Calculated properties

1. tetragonal TlInSe2: r2SCAN, of the electrons alone, at long wavelengths optical index n 2.829, birefringence Δn 0.145; vs measured: refractive index = 3.26 (at 1150 nm, along c, Sellmeier fit to earlier ellipsometry data)
2. BaAg2Zn [P4mm]: DFT-r2SCAN density ρ 6.50 g/cm^3, cohesive energy per atom 2.40 eV/atom, Fermi-level density of states 0.391 per eV per atom